First-principles data

When tetragonal O3SrTi (space group I4/mcm) (-0.75% (110) biaxial strain) is calculated with PBEsol, the volume is 11.7 Å³/atom. When unstrained O3SrTi (I4/mcm) is measured, the volume is 11.84 Å³/atom (diffraction).

We ran PET-OMat-S (machine-learned potential) on Ba2SrAu (space group Pmmn) and found that its volume is 48.8 Å³/atom.